Computed values

formula	symmetry	case	method	remark	result	lab value
CsCl-type AuCs	Pm3̄m, no. 221	at 8 GPa	DFT (r2SCAN)	-	lattice parameter along the a axis 3.902 Å; crystal density 9.223 g/cc; avg. NN distance r_NN 3.379 Å; minimum first-shell distance around Cs 3.379 Å; largest Cs–ligand distance in the first coordination shell 3.379 Å; volume change -24.30 %	AuCs (CsCl type, Pm-3m) at ambient pressure: density 7.065 g/cm³; AuCs (Pm-3m) at ambient pressure: a = 4.262 Å (diffraction)
HfSnO₄ (hafnium tin oxide)	Cmmm, no. 65	+3% biaxial strain in the (001) plane, other dimensions held	hybrid DFT (HSE06)	-	calculated lowest direct bandgap 3.401 eV	-
ordered Hf₀.₂₅Ti₀.₇₅Si	Pmmm, no. 47	+4.5% biaxial strain in the (010) plane	DFT-PBEsol	doubtful: the k-mesh, or the interpolation on it, may be too coarse	density of states N(E) averaged over approximately E_F ± 0.2 eV 0.526 states/eV per atom	-
CdAl₂O₄ (cadmium aluminum oxide)	Imma, no. 74	-	SevenNet-l3i5 (machine-learned potential)	-	arithmetic mean of the Voigt and Reuss shear moduli 75.76 GPa; polycrystalline Young's modulus (Hill) 200.2 GPa; energy relative to the Cmcm phase 83.38 meV/atom; polycrystalline Poisson's ratio ν (Hill average) 0.321; v_L (polycrystal) 7.592 km s⁻¹; transverse sound velocity v_t of the polycrystalline aggregate 3.896 km s⁻¹	-
CsCl-type KI	-	+2.4% biaxial strain in the (110) plane, other dimensions held	DFT-PBEsol	-	lowest zone-center optical phonon frequency (negative if imaginary) 57.62 cm^-1; ε_∞ (isotropic average) 3.306; directionally averaged long-wavelength refractive index 1.818	unstrained KI (Fm-3m): electronic permittivity 2.68 (low temperature), refractive index 1.6664 (at 589 nm, 293 K)
Pb₂SnHgTe₄ (lead tin mercury telluride)	P4/mmm, no. 123	+3% biaxial strain in the (110) plane	DFT-PBEsol	-	V/N 32.9 Å3/atom	-
Pd3Au3Sn2	Amm2	-	WC	doubtful: it includes the strain energy of another functional's geometry	formation energy -0.28 eV atom⁻¹	-
Mn-Ni-Al compound MnNiAl₄	I4/mmm, no. 139	-	SevenNet-0 (machine-learned potential)	-	V/N 15.4 Å3/atom	-